Calculated properties

monoclinic ZnSn2GeO4 in Cm, no. 8 was studied in rev-vdW-DF2 (remark: doubtful), where its harmonic mean of the directional hole effective masses equals 1.532 mₑ.
rhombohedral Ga7P5As2 in R3m, no. 160 was studied in revPBE+D3, where its volume per atom equals 21.7 Å^3/atom.
CsCl-type ruthenium monosilicide was studied in BLYP, where its calculated energy band gap equals 0.00 eV. As measured, RuSi (P213) has a band gap of 0.26 eV (electrical transport).
trigonal Ag2CuSn in P3m1, no. 156 (5 GPa) was studied in r2SCAN meta-GGA (remark: doubtful), where its density of states within about 0.2 eV of the Fermi energy equals 0.294 states/eV per atom.